B2 RuZr (#221), at p = 10 GPa
functional: RPBE
near-Fermi-level density of states (DOS, window half-width ≈ 0.2 eV): 0.297 states/eV per atom
average Fermi velocity: 6.330 10⁵ m/s

Ta2O5 (Cmmm), +2% uniaxial strain along [010]
functional: HSE06@PBE
calculated smallest direct gap: 4.611 eV
experiment: unstrained Ta2O5 (Amm2): band gap 4.0 eV (powder, diffuse reflectance)

zinc-blende GeSi
functional: PBE
GH: 56.93 GPa
Young's modulus (Voigt–Reuss–Hill average): 136.0 GPa
C11: 131.7 GPa
C12: 45.26 GPa
C44: 68.45 GPa

Ga6Mn3V2 (#59)
functional: PBE
magnetic moment: 0.6 Bohr magnetons per atom

CdHgSe2 (#156)
functional: PBE
V/N: 30 A^3/atom

SSeSn (#156), (0001) in-plane biaxial strain of -0.8%
functional: PBEsol+D3
remark: doubtful: the gap is so narrow that the bands may be inverted
directionally averaged hole effective mass (harmonic mean): 0.564 m0

MoAlN2 (P3m1)
functional: PBE
direction-averaged ρλ: 10.64 10⁻¹⁶ Ω m²
(ρλ)_ab: 11.57 10⁻¹⁶ Ω m²
c-axis resistivity scaling figure of merit (ρ0λ): 9.171 10⁻¹⁶ Ω m²
Poisson's ratio (Hill): 0.340
polycrystalline longitudinal sound velocity: 7.433 km s⁻¹
vt (polycrystal): 3.657 km s⁻¹

As4BSb3 (#38)
functional: MACE-MPA-0 (machine-learned potential)
remark: doubtful: it relaxed to a cell whose proportions differ from the given one's by over 8%
V/N: 24 A^3/atom

β-Sn (I41/amd)
functional: PBE
V/N: 28 A^3/atom
experiment: volume 27.05 Å³/atom (diffraction)

CoCu (P63/mmc), +1% biaxial strain in the (0001) plane
functional: AM05
near-Fermi-level density of states (DOS, window half-width ≈ 0.2 eV): 1.033 states/eV per atom
average Fermi velocity: 3.057 10⁵ m/s
spin polarisation in the vicinity of the Fermi level: -66.52 %
maximum atom-resolved spin moment: 1.530 Bohr magnetons

TiPdAgAl (F-43m)
functional: PBEsol
formation energy per atom: -0.3 eV per atom

BaAlBO3F2 (P-62c), +1.5% uniaxial strain along [0001]
functional: r2SCAN
average lateral strain: -0.244 %

Co2Fe2N (#123), (001) in-plane biaxial strain of -3.6%
functional: PET-OMat-S (machine-learned potential)
V/N: 10 A^3/atom

LaYTa2O8 (C2)
functional: r2SCAN
bulk modulus B0: 150 GPa

GeSi7Ti8 (#10)
functional: PET-OMAD-S (machine-learned potential)
remark: doubtful
lowest zone-center optical phonon frequency (negative if imaginary): 53.00 cm-1

Pt3NiGe2Si2 (Pm), -1.5% biaxial strain in the (001) plane
functional: PET-OMat-S (machine-learned potential)
V/N: 15 A^3/atom

Cu2O5Zn3 (#160)
functional: PBE
near-Fermi-level density of states (DOS, window half-width ≈ 0.2 eV): 0.575 states/eV per atom
maximum atom-resolved spin moment: 0.039 Bohr magnetons

C (Fd-3m), -1.5% biaxial strain in the (001) plane
functional: PET-OMat-S (machine-learned potential)
energy relative to the unstrained structure: 9.343 meV atom⁻¹
mean in-plane stress σ∥ (positive = tensile): -17.70 GPa

CHf2N (#166)
functional: PBEsol
near-Fermi-level density of states (DOS, window half-width ≈ 0.2 eV): 0.221 states/eV per atom
average Fermi velocity: 9.106 10⁵ m/s

orthorhombic perovskite potassium niobate
functional: GW (G0W0@PBE)
calculated band gap Eg: 3.6 eV

HfO8Zr3 (#21), (100) in-plane biaxial strain of +1.5%
functional: LDA
V/N: 14 A^3/atom

CaH2InN (#187), at p = 2 GPa
functional: vdW-DF-cx
V/N: 18 A^3/atom

Ag2GeSe6W (#146)
functional: PBE
calculated band gap Eg: 0.0 eV

ReO3-type molybdenum trioxide (#221)
functional: r2SCAN
lowest zone-center optical phonon frequency (negative if imaginary): -451.4 cm-1